PbMg2N (space group P63/mmc) by r²SCAN -> shear modulus 25 GPa, Young's modulus 67 GPa
Ti2GeO6 (space group Ibam) by HSE06 -> calculated band gap 5.7 eV
SbTeSe4 (space group P2/m) by Eliashberg theory (on r2SCAN's linear response, with PBEsol's spin-orbit correction) -> coherence length without defects in r2SCAN, with any correction for spin-orbit coupling 38 nm, product of λ and the phonons' mean square energy in r2SCAN, with any correction for spin-orbit coupling 104 meV², logarithmic mean energy of the phonons that couple in r2SCAN, with any correction for spin-orbit coupling 8.4 meV
ordered Mg0.5Zn0.5O (space group P3m1) by HSE06 -> calculated band gap 3.5 eV; vs experimental value: Mg0.5Zn0.5O (alloy): band gap 4.5 eV (film)
AlSr2SbO6(1 0 3) surface (space group I4/m) by r2SCAN+rVV10 -> surface energy 1.7 J/m²
Cu5Ni3 (space group Cmmm) by OFR2 -> volume 11 Å³ per atom
HgMg2S3 (space group Fdd2) by r2SCAN+rVV10 -> hydrostatic piezoelectric coefficient 0.0 pC/N, least principal strain coefficient in a field along the polar axis -7.3 pC/N, largest piezoelectric shear coefficient 15.0 pC/N, largest coupling of a shear thickness vibration 7.17 %
cubic double perovskite barium zinc tungstate by r2SCAN+U -> calculated least direct gap 3.63 eV
InNaTe2 (space group I4/mcm) by r²SCAN -> volume 32 Å³ per atom; vs experimental value: volume 31.53 Å³/atom (diffraction)
Sn7Rh12Sr2 (space group P-6), wavelength: 633, thickness: 10 by GGA-PBEsol -> yellowness b* 6, chroma C* 6, share of sunlight that a flat surface absorbs 39 %, transmittance of daylight through a film 10 nm thick 27 %, width of the hyperbolic range of photon energy 0.00 eV, contrast of the reflectance between polarisations at 633 nm 2 points
Gd5Bi3 (space group P63/mcm) by r²SCAN -> bulk modulus 57 GPa
Re2Lu5O12 (space group C2/m) by r²SCAN -> calculated least direct gap 0.16 eV
AlTa2O6 (space group P42/mnm) by HSE06 -> largest atomic moment 0.19 μB, magnetisation 0.00 T, lead of parallel spins over the best other order -8 meV per magnetic atom
orthorhombic perovskite calcium manganite by r2SCAN+U+rVV10 -> volume 10 Å³ per atom
W2Ta5 (space group I4/mmm) by r²SCAN -> magnetic moment 0.0 μB per atom
Fe3Ni13 (space group P-6m2) by r²SCAN -> largest atomic moment 3.15 μB, magnetisation 1.25 T, size of the spin polarisation at Fermi level 63 %, lead of parallel spins over the best other order 43 meV per magnetic atom